Calculated properties

We ran HSEsol on the (010) surface of Al2O3 (C2/c) (11.5 Å film) and found that its IP is 8.28 eV.

We ran EAM (force field) on Ag5Al2(10-11) surface (R-3m) (film thickness 5.0 Å) (remark: doubtful: the cells may differ in a second way, such as a distortion that only some of them made, so their differences needn't come from the stated change) and found that its surface energy per unit area is 1.05 J/m2.

When MgAgSb (I-4c2) is calculated with r²SCAN, the lattice parameter a is 9.222 Å and the c-axis length is 12.65 Å. Experiment gives it a = 9.176, c = 12.696 Å (diffraction).

When ordered PbSnS0.5Te1.25Se0.25 (P2/m) is calculated with PBE0 (remark: doubtful: it includes the strain energy of another functional's geometry), the mixing enthalpy with respect to R-3m Pb2Sn2SSe3 and R-3m Pb2Sn2STe3 is 4.887 meV per atom.